Relaxed structures from a DFT study of Ni on Ta's site in LiTaO3 (R3c)

They can include metastable forms and reference structures, such as a clean host or a free molecule. Learned potentials proposed many of the starting structures, and made any amorphous part.

A periodic cell (Li16NiO48Ta15, charge -5), relaxed in DD-RSH-CAM with forces of up to 0.14 eV/Å left:
80
Lattice="5.1374 -8.8982 0 -5.1374 -8.8982 0 -5.1374 -2.9661 -9.201" pbc="T T T"
Li -5.119 -11.813 -9.175
Li -2.569 -7.461 -9.173
Li -0.01 -11.845 -8.946
Ta -5.121 -14.855 -8.549
Ta -2.53 -10.45 -8.508
Ta -7.747 -10.365 -8.476
Ta -5.118 -5.888 -8.476
O -4.19 -19.435 -7.564
O -4.458 -4.442 -7.565
O -4.105 -16.129 -7.489
O -6.777 -15.075 -7.503
O -1.601 -15.038 -7.476
O -1.578 -11.715 -7.544
O -6.737 -11.649 -7.477
O -4.235 -10.605 -7.52
O -7.066 -8.834 -7.514
O -4.138 -7.247 -7.521
O -4.586 -13.324 -7.441
O -2.001 -8.902 -7.435
Li -5.113 -8.913 -6.894
Li -2.418 -13.286 -6.815
Li -0.053 -9.045 -6.833
Li -2.671 -4.35 -6.798
Ni 0.002 -11.866 -6.275
Ta -2.587 -16.305 -6.188
Ta -5.109 -11.875 -6.237
Ta -2.531 -7.402 -6.24
O -3.56 -17.61 -5.206
O -3.207 -14.799 -5.196
O -3.497 -12.079 -5.205
O -5.761 -10.329 -5.197
O -3.577 -8.676 -5.156
O -6.092 -7.619 -5.205
O -0.921 -7.626 -5.197
O -3.185 -5.891 -5.216
O -1.029 -13.199 -5.076
O -6.132 -13.12 -5.146
O -0.629 -10.317 -5.066
O -3.515 -3.181 -5.086
Li -2.549 -10.379 -4.682
Li -7.722 -10.401 -4.641
Li -5.102 -5.898 -4.631
Li -0.017 -5.899 -4.495
Ta -2.59 -4.426 -3.965
Ta -2.517 -13.336 -3.915
Ta -5.125 -8.928 -3.913
Ta -0.036 -8.932 -3.917
Li 0.033 -11.86 -3.688
O -1.636 -18.032 -2.902
O -4.219 -13.564 -2.916
O 0.898 -13.598 -2.93
O -1.955 -11.794 -2.914
O -4.116 -10.199 -2.889
O 1.02 -10.183 -2.918
O -4.579 -7.397 -2.857
O 0.639 -7.36 -2.908
O -1.546 -5.78 -2.912
O -1.625 -14.647 -2.835
O -1.621 -9.082 -2.838
O -1.984 -2.981 -2.797
Li -0.01 -3.003 -2.25
Li -2.56 -7.362 -2.244
Li 2.539 -7.419 -2.215
Ta 0.009 -14.808 -1.631
Ta -2.543 -10.382 -1.577
Ta 2.582 -10.397 -1.625
Ta -0.001 -5.931 -1.617
O -3.559 -11.704 -0.629
O -3.181 -8.862 -0.598
O 1.93 -8.841 -0.619
O -1.004 -7.23 -0.615
O -3.471 -6.142 -0.637
O 1.616 -6.147 -0.615
O -0.618 -4.41 -0.616
O -0.919 -1.716 -0.601
O -1.011 -16.084 -0.546
O -0.616 -13.328 -0.542
O 1.605 -11.622 -0.482
O -0.977 -10.553 -0.532
Li -2.534 -4.432 -0.018

A periodic cell (Li16NiO48Ta15, net moment 1 μB), relaxed in DD-RSH-CAM with forces of up to 0.15 eV/Å left:
80
Lattice="5.1374 -8.8982 0 -5.1374 -8.8982 0 -5.1374 -2.9661 -9.201" pbc="T T T"
Li -7.689 -7.41 -9.197
Li 0.001 -11.862 -9.026
Ta -5.138 -14.827 -8.503
Ta -7.76 -10.373 -8.452
Ta -2.557 -10.431 -8.454
Ta -5.105 -5.887 -8.454
O -4.221 -19.418 -7.583
O -1.624 -11.734 -7.579
O -4.434 -4.428 -7.584
O -4.1 -16.093 -7.519
O -6.752 -15.091 -7.524
O -1.603 -15.012 -7.477
O -4.556 -13.291 -7.523
O -6.742 -11.671 -7.475
O -4.221 -10.612 -7.512
O -1.933 -8.889 -7.489
O -7.086 -8.829 -7.516
O -4.112 -7.241 -7.508
Li -5.086 -17.76 -7.057
Li -7.708 -13.42 -7.035
Li -2.61 -13.317 -7.043
Li -5.141 -8.9 -6.93
Ni 0 -11.861 -6.349
Ta -2.543 -16.306 -6.195
Ta -5.155 -11.845 -6.193
Ta -2.579 -7.444 -6.198
O -3.596 -17.567 -5.217
O -3.143 -14.753 -5.21
O -6.196 -13.137 -5.209
O -3.541 -12.119 -5.206
O -5.746 -10.327 -5.215
O -3.585 -8.706 -5.207
O -0.937 -7.696 -5.208
O -6.078 -7.642 -5.207
O -3.14 -5.886 -5.227
O -0.93 -13.25 -5.13
O -0.741 -10.377 -5.126
O -3.479 -3.067 -5.131
Li -2.592 -19.183 -4.566
Li -5.135 -14.824 -4.617
Li -2.642 -10.446 -4.56
Li -5.037 -5.952 -4.57
Ta -5.142 -8.897 -3.89
Ta -2.648 -13.364 -3.833
Ta 0.022 -8.818 -3.836
Ta -2.518 -4.507 -3.837
O 0.923 -13.563 -2.979
O -1.936 -11.808 -2.974
O 1.012 -10.208 -2.972
O -1.627 -18.044 -2.928
O -4.251 -13.553 -2.896
O -4.105 -10.175 -2.926
O -1.587 -9.095 -2.861
O -4.543 -7.354 -2.933
O 0.651 -7.337 -2.898
O -1.552 -5.792 -2.893
O -1.949 -2.966 -2.866
O -1.609 -14.618 -2.849
Li -0.003 -11.88 -2.339
Li -2.558 -7.422 -2.201
Li 2.563 -7.404 -2.2
Li -0.013 -2.968 -2.207
Ta -0.008 -14.841 -1.585
Ta -2.57 -10.366 -1.588
Ta 2.576 -10.385 -1.59
Ta -0.001 -5.928 -1.499
O -3.577 -11.691 -0.653
O 1.94 -8.84 -0.659
O -3.498 -6.148 -0.65
O -1.018 -16.108 -0.617
O -0.592 -13.299 -0.621
O 1.555 -11.657 -0.612
O -0.953 -10.619 -0.61
O -3.164 -8.852 -0.623
O -1 -7.236 -0.6
O 1.631 -6.138 -0.6
O -0.635 -4.405 -0.602
O -0.951 -1.721 -0.617
Li -0.012 -8.885 -0.008
Li 2.572 -4.465 -0.006

A periodic cell (Li16NiO48Ta15, charge -5, net moment 2 μB), relaxed in DD-RSH-CAM:
80
Lattice="5.1374 -8.8982 0 -5.1374 -8.8982 0 -5.1374 -2.9661 -9.201" pbc="T T T"
Li -2.568 -7.472 -9.199
Li -0.005 -11.849 -8.888
Ta -5.122 -14.861 -8.537
Ta -7.725 -10.361 -8.475
Ta -2.542 -10.439 -8.517
Ta -5.12 -5.913 -8.476
O -4.174 -19.454 -7.572
O -1.589 -11.702 -7.562
O -4.481 -4.45 -7.574
O -4.109 -16.145 -7.515
O -6.781 -15.057 -7.519
O -1.623 -15.06 -7.506
O -4.575 -13.333 -7.461
O -6.707 -11.667 -7.506
O -4.235 -10.603 -7.524
O -2.006 -8.877 -7.461
O -7.055 -8.845 -7.511
O -4.143 -7.251 -7.518
Li -5.107 -8.915 -6.921
Li -2.375 -13.293 -6.816
Li -0.077 -9.095 -6.834
Li -2.688 -4.325 -6.819
Ta -2.595 -16.309 -6.186
Ta -5.098 -11.882 -6.233
Ni 0 -11.865 -6.226
Ta -2.519 -7.394 -6.234
O -3.55 -17.625 -5.207
O -3.222 -14.82 -5.204
O -1.075 -13.256 -5.175
O -3.487 -12.071 -5.206
O -5.755 -10.337 -5.21
O -0.654 -10.241 -5.172
O -3.572 -8.666 -5.162
O -6.09 -7.628 -5.209
O -0.921 -7.599 -5.203
O -3.198 -5.885 -5.216
O -3.423 -3.188 -5.178
O -6.104 -13.135 -5.149
Li -2.528 -10.372 -4.686
Li -2.583 -1.522 -4.651
Li -5.117 -5.878 -4.647
Li -0.011 -5.903 -4.495
Ta -2.609 -4.394 -3.993
Ta -2.476 -13.329 -3.935
Ta -0.043 -8.974 -3.937
Ta -5.122 -8.926 -3.944
O -1.644 -18.022 -2.916
O -1.589 -14.656 -2.865
O -4.197 -13.576 -2.94
O 0.913 -13.577 -2.909
O -1.924 -11.817 -2.894
O -4.118 -10.215 -2.911
O 0.991 -10.202 -2.896
O -1.64 -9.1 -2.872
O -4.573 -7.414 -2.852
O 0.624 -7.375 -2.933
O -1.545 -5.762 -2.927
O -1.977 -2.947 -2.832
Li 0.035 -11.883 -2.314
Li -2.526 -7.357 -2.266
Li -0.008 -3.038 -2.277
Li 2.521 -7.399 -2.247
Ta -0.002 -5.936 -1.66
Ta 0.031 -14.841 -1.635
Ta -2.582 -10.375 -1.59
Ta 2.614 -10.368 -1.637
O -0.613 -13.301 -0.6
O -3.566 -11.705 -0.635
O 1.561 -11.633 -0.564
O -0.954 -10.597 -0.608
O -3.18 -8.871 -0.6
O 1.931 -8.839 -0.632
O -1.008 -7.235 -0.64
O 1.618 -6.152 -0.642
O -3.464 -6.147 -0.638
O -0.612 -4.408 -0.641
O -0.928 -1.716 -0.604
O -1.008 -16.075 -0.547
Li 0.009 -8.851 -0.001
Li -2.526 -4.426 -0.047

A periodic cell (Li16NiO48Ta15, charge +1, net moment 2 μB), relaxed in DD-RSH-CAM with forces of up to 0.12 eV/Å left:
80
Lattice="5.1374 -8.8982 0 -5.1374 -8.8982 0 -5.1374 -2.9661 -9.201" pbc="T T T"
Li -2.578 -16.308 -9.177
Li -5.137 -11.883 -9.179
Li -2.559 -7.426 -9.18
Li -0.026 -11.87 -9.131
Ta -5.146 -14.832 -8.496
Ta -7.761 -10.403 -8.455
Ta -2.559 -10.435 -8.456
Ta -5.113 -5.883 -8.453
O -1.609 -11.73 -7.562
O -4.268 -19.526 -7.506
O -4.1 -16.085 -7.511
O -6.753 -15.097 -7.52
O -1.599 -15.026 -7.487
O -4.57 -13.286 -7.53
O -6.759 -11.676 -7.465
O -4.223 -10.621 -7.513
O -7.128 -8.855 -7.503
O -1.942 -8.891 -7.495
O -4.111 -7.213 -7.497
O -4.482 -4.377 -7.528
Li -5.102 -17.738 -6.982
Li -2.656 -13.34 -7.018
Li -5.142 -8.903 -6.888
Li -2.564 -4.532 -6.948
Ni 0.034 -11.863 -6.407
Ta -2.537 -16.312 -6.193
Ta -5.154 -11.845 -6.191
Ta -2.577 -7.453 -6.194
O -0.797 -13.105 -5.252
O -3.591 -17.562 -5.207
O -3.1 -14.725 -5.232
O -6.187 -13.139 -5.206
O -3.524 -12.116 -5.219
O -0.658 -10.469 -5.208
O -5.748 -10.327 -5.214
O -3.583 -8.72 -5.21
O -0.924 -7.739 -5.227
O -6.064 -7.643 -5.216
O -3.118 -5.896 -5.213
O -3.456 -3.074 -5.163
Li -2.55 -19.203 -4.558
Li -2.619 -10.416 -4.588
Li -5.039 -5.984 -4.578
Li -0.016 -5.951 -4.616
Ta -5.139 -8.901 -3.876
Ta -2.674 -13.345 -3.837
Ta 0.048 -8.82 -3.827
Ta -2.506 -4.508 -3.824
O 0.944 -13.56 -2.964
O -1.933 -11.803 -2.979
O 1.018 -10.217 -2.965
O -1.628 -18.035 -2.924
O -1.56 -14.597 -2.934
O -4.226 -13.553 -2.876
O -4.114 -10.185 -2.914
O -1.591 -9.121 -2.909
O -4.527 -7.358 -2.928
O 0.645 -7.343 -2.886
O -1.537 -5.793 -2.879
O -1.935 -2.959 -2.875
Li 0.002 -11.87 -2.281
Li -2.59 -7.452 -2.264
Li 2.599 -7.413 -2.246
Li -0.018 -2.93 -2.225
Ta -0.015 -14.833 -1.591
Ta -2.56 -10.381 -1.593
Ta 2.571 -10.394 -1.583
Ta -0.014 -5.934 -1.468
O -1.038 -16.106 -0.642
O -0.604 -13.295 -0.632
O -3.574 -11.667 -0.619
O 1.554 -11.667 -0.613
O -0.943 -10.614 -0.622
O -3.165 -8.851 -0.627
O 1.943 -8.855 -0.643
O -1.02 -7.232 -0.551
O -3.54 -6.17 -0.595
O 1.621 -6.142 -0.594
O -0.623 -4.406 -0.573
O -0.944 -1.719 -0.616

A periodic cell (Li16NiO48Ta15, charge +1, net moment 6 μB), relaxed in DD-RSH-CAM with forces of up to 0.18 eV/Å left:
80
Lattice="5.1374 -8.8982 0 -5.1374 -8.8982 0 -5.1374 -2.9661 -9.201" pbc="T T T"
Li -2.572 -16.307 -9.18
Li -5.128 -11.882 -9.182
Li -2.556 -7.425 -9.183
Li -0.009 -11.874 -9.141
Ta -5.139 -14.833 -8.498
Ta -7.758 -10.388 -8.458
Ta -2.549 -10.424 -8.456
Ta -5.112 -5.892 -8.457
O -4.24 -19.482 -7.532
O -4.094 -16.085 -7.517
O -6.749 -15.101 -7.522
O -1.599 -15.022 -7.489
O -4.565 -13.288 -7.53
O -6.746 -11.67 -7.469
O -1.567 -11.724 -7.536
O -4.201 -10.626 -7.508
O -1.933 -8.894 -7.487
O -7.106 -8.843 -7.511
O -4.106 -7.223 -7.506
O -4.476 -4.39 -7.526
Li -5.091 -17.72 -6.997
Li -7.687 -13.437 -6.981
Li -2.651 -13.335 -7.022
Li -5.135 -8.907 -6.892
Ni -0.007 -11.864 -6.406
Ta -2.536 -16.311 -6.194
Ta -5.155 -11.85 -6.189
Ta -2.578 -7.447 -6.191
O -3.595 -17.564 -5.214
O -3.109 -14.735 -5.227
O -0.869 -13.16 -5.187
O -6.204 -13.135 -5.212
O -3.532 -12.122 -5.211
O -0.674 -10.443 -5.183
O -5.748 -10.326 -5.217
O -3.582 -8.716 -5.21
O -0.928 -7.718 -5.222
O -6.065 -7.645 -5.215
O -3.134 -5.884 -5.226
O -3.562 -3.058 -5.168
Li -2.564 -19.198 -4.572
Li -2.632 -10.424 -4.568
Li -5.052 -5.984 -4.557
Li -0.013 -5.939 -4.624
Ta -5.14 -8.899 -3.877
Ta -2.658 -13.36 -3.835
Ta 0.039 -8.814 -3.83
Ta -2.513 -4.523 -3.825
O 0.936 -13.567 -2.962
O -1.936 -11.807 -2.973
O 1.016 -10.212 -2.968
O -1.632 -18.04 -2.928
O -1.572 -14.61 -2.901
O -4.23 -13.561 -2.879
O -4.113 -10.183 -2.916
O -1.592 -9.115 -2.903
O -4.53 -7.358 -2.931
O 0.653 -7.342 -2.881
O -1.544 -5.792 -2.885
O -1.947 -2.957 -2.897
Li -0.001 -11.871 -2.283
Li -2.59 -7.453 -2.256
Li 2.601 -7.419 -2.224
Li -0.02 -2.935 -2.233
Ta -0.007 -14.837 -1.586
Ta -2.559 -10.377 -1.592
Ta 2.576 -10.395 -1.586
Ta 0 -5.935 -1.478
O -1.026 -16.113 -0.628
O -0.599 -13.299 -0.627
O -3.574 -11.669 -0.624
O 1.556 -11.669 -0.619
O -0.94 -10.618 -0.621
O 1.96 -8.858 -0.632
O -3.157 -8.85 -0.627
O -1 -7.232 -0.566
O -3.516 -6.161 -0.62
O 1.633 -6.151 -0.576
O -0.622 -4.404 -0.581
O -0.941 -1.724 -0.623

A periodic cell (Li16NiO48Ta15, charge +3, net moment 2 μB), relaxed in DD-RSH-CAM with forces of up to 0.30 eV/Å left:
80
Lattice="5.1374 -8.8982 0 -5.1374 -8.8982 0 -5.1374 -2.9661 -9.201" pbc="T T T"
Li -2.594 -16.331 -9.147
Li -5.131 -11.907 -9.144
Li -2.569 -7.44 -9.133
Ta -5.147 -14.859 -8.497
Ta -7.717 -10.369 -8.469
Ta -5.131 -5.948 -8.469
Ta -2.567 -10.445 -8.426
O -4.24 -19.294 -7.555
O -4.335 -4.474 -7.587
O -4.225 -10.666 -7.468
O -7.098 -8.82 -7.484
O -4.099 -7.259 -7.479
O -4.107 -16.05 -7.405
O -6.714 -15.144 -7.418
O -1.567 -15.002 -7.414
O -4.632 -13.349 -7.408
O -1.669 -11.814 -7.444
O -6.79 -11.654 -7.416
O -1.936 -8.954 -7.42
Li -7.602 -13.47 -7.006
Li -2.717 -13.417 -6.954
Ni 0.064 -11.856 -7.023
Li -5.143 -8.916 -6.992
Li -5.115 -17.693 -6.895
Ta -2.511 -16.321 -6.154
Ta -2.612 -7.494 -6.165
Ta -5.197 -11.841 -6.149
Li -5.169 -14.843 -5.615
O -3.089 -14.695 -5.205
O -6.298 -13.146 -5.207
O 0.75 -12.192 -5.244
O -5.807 -10.341 -5.153
O -3.575 -8.777 -5.153
O -0.925 -7.732 -5.197
O -3.588 -17.547 -5.136
O -3.584 -12.145 -5.121
O -0.668 -10.595 -5.07
O -6.053 -7.633 -5.146
O -3.163 -5.948 -5.141
O -0.089 -11.575 -4.463
Li -2.68 -10.465 -4.445
Li 2.623 -10.204 -4.378
Li -4.997 -6.112 -4.381
Ta -5.14 -8.924 -3.884
Ta -2.866 -13.401 -3.709
Ta 0.05 -8.68 -3.74
Ta -2.483 -4.661 -3.747
O -2.084 -2.97 -2.962
O -1.603 -14.57 -2.906
O 0.912 -13.641 -2.93
O -2.043 -11.849 -2.925
O 1.042 -10.1 -2.891
O -1.567 -9.123 -2.854
O -1.583 -18.07 -2.826
O -4.127 -10.163 -2.835
O -4.58 -7.405 -2.844
O 0.72 -7.295 -2.762
O -4.376 -13.502 -2.728
O -1.599 -5.868 -2.738
Li -0.054 -11.94 -2.275
Li -2.471 -16.329 -2.214
Li -2.637 -7.521 -2.21
Li -0.095 -2.87 -2.228
Ta 2.513 -10.417 -1.555
Ta -0.013 -14.826 -1.544
Ta -2.558 -10.415 -1.545
Ta -0.006 -5.956 -1.383
Li -5.161 -8.942 -0.938
O -1.066 -16.145 -0.624
O -0.648 -13.315 -0.571
O -3.564 -11.71 -0.597
O 1.543 -11.723 -0.568
O -0.936 -10.626 -0.563
O 1.944 -8.903 -0.556
O -3.17 -8.845 -0.618
O -3.519 -6.143 -0.607
O -0.941 -1.788 -0.649
O -0.988 -7.284 -0.494
O 1.615 -6.15 -0.469
O -0.677 -4.455 -0.479

A periodic cell (Li16NiO48Ta15, charge -2, net moment 3 μB), relaxed in DD-RSH-CAM with forces of up to 0.10 eV/Å left:
80
Lattice="5.1374 -8.8982 0 -5.1374 -8.8982 0 -5.1374 -2.9661 -9.201" pbc="T T T"
Li 0.005 -11.875 -8.947
Ta -5.138 -14.834 -8.477
Ta -7.737 -10.383 -8.466
Ta -2.549 -10.407 -8.464
Ta -5.123 -5.908 -8.467
O -4.168 -19.525 -7.503
O -4.132 -16.122 -7.507
O -1.625 -15.072 -7.521
O -6.76 -15.05 -7.512
O -4.516 -13.309 -7.515
O -6.681 -11.666 -7.517
O -1.55 -11.646 -7.507
O -4.195 -10.607 -7.514
O -7.085 -8.852 -7.518
O -1.959 -8.847 -7.523
O -4.124 -7.233 -7.513
O -4.543 -4.423 -7.509
Li -5.135 -8.899 -6.916
Li -2.419 -13.306 -6.84
Li -0.034 -9.054 -6.834
Li -2.681 -4.353 -6.842
Ta -2.577 -16.315 -6.188
Ta -5.132 -11.876 -6.188
Ni 0.003 -11.867 -6.17
Ta -2.561 -7.412 -6.186
O -3.557 -17.609 -5.206
O -3.181 -14.799 -5.221
O -6.136 -13.154 -5.219
O -1.045 -13.154 -5.204
O -3.52 -12.071 -5.205
O -5.749 -10.337 -5.22
O -0.592 -10.309 -5.2
O -3.572 -8.711 -5.213
O -6.078 -7.639 -5.214
O -0.949 -7.633 -5.214
O -3.192 -5.906 -5.214
O -3.5 -3.227 -5.198
Li -0.005 -14.768 -4.682
Li -2.509 -10.406 -4.672
Li -2.616 -1.522 -4.668
Li 0.005 -5.936 -4.513
Ta -2.493 -13.332 -3.929
Ta -0.027 -8.971 -3.928
Ta -5.139 -8.901 -3.886
Ta -2.617 -4.391 -3.926
O -1.62 -18.012 -2.909
O -1.55 -14.646 -2.899
O -4.17 -13.588 -2.941
O 0.943 -13.573 -2.895
O -1.949 -11.817 -2.899
O -4.137 -10.19 -2.904
O 1.014 -10.193 -2.892
O -1.635 -9.122 -2.897
O -4.513 -7.382 -2.911
O 0.597 -7.382 -2.94
O -1.557 -5.718 -2.939
O -1.945 -2.912 -2.905
Li 0.003 -11.865 -2.302
Li -2.525 -7.379 -2.285
Li 2.514 -7.399 -2.284
Li 0.015 -3.022 -2.274
Ta -0.002 -14.843 -1.586
Ta -2.573 -10.375 -1.586
Ta 2.582 -10.384 -1.584
Ta 0.003 -5.934 -1.63
O -1.003 -16.116 -0.601
O -0.606 -13.306 -0.613
O -3.573 -11.675 -0.613
O 1.563 -11.67 -0.609
O -0.946 -10.608 -0.607
O -3.179 -8.867 -0.599
O 1.959 -8.859 -0.615
O -1.023 -7.215 -0.638
O -3.514 -6.158 -0.61
O 1.623 -6.178 -0.635
O -0.594 -4.401 -0.64
O -0.948 -1.708 -0.599
Li -0.012 -8.861 -0.011
Li -2.518 -4.454 -0.009
Li 2.547 -4.484 -0.005

A periodic cell (Li16NiO48Ta15, charge +2, net moment 3 μB), relaxed in DD-RSH-CAM with forces of up to 0.11 eV/Å left:
80
Lattice="5.1374 -8.8982 0 -5.1374 -8.8982 0 -5.1374 -2.9661 -9.201" pbc="T T T"
Li -2.572 -16.292 -9.17
Li -5.113 -11.925 -9.174
Li -2.563 -7.388 -9.159
Ta -5.146 -14.84 -8.49
Ta -7.715 -10.38 -8.476
Ta -2.58 -10.404 -8.474
Ta -5.107 -5.868 -8.475
O -4.461 -4.333 -7.655
O -4.316 -19.384 -7.639
O -1.607 -11.739 -7.589
O -4.081 -16.055 -7.49
O -6.762 -15.099 -7.517
O -1.582 -15.002 -7.481
O -4.596 -13.28 -7.517
O -4.221 -10.636 -7.504
O -1.952 -8.904 -7.473
O -7.105 -8.843 -7.501
O -4.109 -7.198 -7.499
O -6.8 -11.663 -7.414
Li -7.7 -13.429 -7.067
Li -2.674 -13.354 -7.024
Li -5.094 -17.67 -6.948
Li -5.137 -8.899 -6.877
Ni -0.024 -11.683 -6.647
Ta -2.501 -16.294 -6.189
Ta -5.167 -11.855 -6.174
Ta -2.592 -7.445 -6.195
O -0.689 -10.321 -5.26
O -3.575 -17.524 -5.196
O -3.039 -14.686 -5.214
O -6.222 -13.134 -5.18
O -0.111 -12.857 -5.17
O -3.51 -12.144 -5.204
O -5.752 -10.332 -5.203
O -3.578 -8.722 -5.201
O -0.924 -7.685 -5.232
O -6.041 -7.645 -5.203
O -3.142 -5.897 -5.183
O 1.04 -12.321 -5.114
Li -5.127 -14.877 -4.745
Li -2.6 -10.425 -4.582
Li -2.485 -19.046 -4.435
Li -5.036 -6.107 -4.42
Ta -5.117 -8.921 -3.868
Ta -2.76 -13.354 -3.758
Ta 0.022 -8.796 -3.833
Ta -2.489 -4.612 -3.765
O -1.935 -11.814 -2.993
O 1.008 -10.199 -2.995
O -2.031 -2.946 -2.982
O -1.632 -18.048 -2.934
O -1.549 -14.571 -2.947
O 0.972 -13.631 -2.877
O -4.109 -10.203 -2.909
O -1.596 -9.111 -2.897
O -4.542 -7.381 -2.903
O 0.652 -7.317 -2.884
O -4.305 -13.535 -2.841
O -1.556 -5.857 -2.823
Li -2.509 -16.326 -2.293
Li 0.005 -11.883 -2.301
Li -2.629 -7.506 -2.242
Li -0.067 -2.903 -2.213
Ta -0.006 -14.831 -1.551
Ta -2.549 -10.388 -1.591
Ta 2.533 -10.393 -1.594
Ta -0.01 -5.96 -1.439
O -1.064 -16.128 -0.657
O -0.959 -1.762 -0.683
O -0.622 -13.314 -0.592
O -3.57 -11.69 -0.645
O 1.537 -11.678 -0.622
O -0.937 -10.626 -0.619
O 1.925 -8.866 -0.641
O -3.143 -8.847 -0.639
O -3.511 -6.166 -0.603
O 1.636 -6.126 -0.568
O -0.64 -4.429 -0.572
O -0.986 -7.273 -0.515
Li -5.15 -8.92 -0.109

A periodic cell (Li16NiO48Ta15, charge +2, net moment 5 μB), relaxed in DD-RSH-CAM with forces of up to 0.24 eV/Å left:
80
Lattice="5.1374 -8.8982 0 -5.1374 -8.8982 0 -5.1374 -2.9661 -9.201" pbc="T T T"
Li -2.577 -16.297 -9.176
Li -5.117 -11.919 -9.176
Li -2.568 -7.387 -9.165
Ta -5.147 -14.839 -8.49
Ta -2.594 -10.396 -8.475
Ta -5.126 -5.884 -8.487
Ta -7.718 -10.367 -8.446
O -4.512 -4.323 -7.668
O -1.669 -11.759 -7.561
O -4.223 -19.346 -7.524
O -4.082 -16.057 -7.489
O -6.759 -15.094 -7.513
O -1.595 -15 -7.49
O -4.587 -13.287 -7.514
O -4.224 -10.629 -7.503
O -1.95 -8.907 -7.48
O -7.077 -8.828 -7.496
O -4.107 -7.188 -7.503
O -6.776 -11.674 -7.429
Li -7.715 -13.41 -7.114
Li -5.077 -17.661 -6.958
Li -2.694 -13.371 -7.026
Li -5.132 -8.898 -6.88
Ni -0.069 -11.709 -6.687
Ta -2.499 -16.291 -6.185
Ta -5.169 -11.854 -6.173
Ta -2.593 -7.443 -6.195
O -0.723 -10.359 -5.268
O -3.573 -17.518 -5.193
O -3.038 -14.685 -5.212
O -6.215 -13.138 -5.18
O -3.521 -12.14 -5.196
O -5.755 -10.33 -5.205
O -3.584 -8.723 -5.212
O -0.922 -7.692 -5.24
O -6.04 -7.632 -5.202
O -3.139 -5.914 -5.171
O -0.067 -12.844 -5.1
O 1.113 -12.333 -5.125
Li -5.13 -14.874 -4.809
Li -2.613 -10.436 -4.565
Li -2.497 -19.033 -4.447
Li -5.025 -6.088 -4.403
Ta -5.121 -8.917 -3.876
Ta -2.761 -13.352 -3.751
Ta 0.017 -8.797 -3.84
Ta -2.482 -4.604 -3.767
O -1.942 -11.809 -2.987
O 1.003 -10.203 -3.006
O -2.027 -2.944 -2.983
O -1.634 -18.047 -2.941
O -1.552 -14.57 -2.931
O 0.991 -13.636 -2.859
O -4.11 -10.189 -2.906
O -1.599 -9.108 -2.898
O -4.548 -7.379 -2.903
O 0.642 -7.329 -2.883
O -4.297 -13.529 -2.831
O -1.551 -5.849 -2.813
Li -2.509 -16.334 -2.274
Li -0.002 -11.893 -2.311
Li -2.628 -7.496 -2.22
Li -0.064 -2.894 -2.217
Ta -2.551 -10.379 -1.587
Ta 2.524 -10.393 -1.606
Ta -0.004 -14.837 -1.544
Ta -0.016 -5.968 -1.445
O 1.924 -8.862 -0.654
O -0.966 -1.768 -0.7
O -1.036 -16.15 -0.631
O -0.623 -13.322 -0.584
O -3.574 -11.672 -0.636
O 1.532 -11.676 -0.628
O -0.938 -10.624 -0.62
O -3.149 -8.844 -0.62
O -3.509 -6.172 -0.593
O 1.643 -6.137 -0.576
O -0.636 -4.432 -0.569
O -0.978 -7.266 -0.521
Li -5.138 -8.957 -0.218
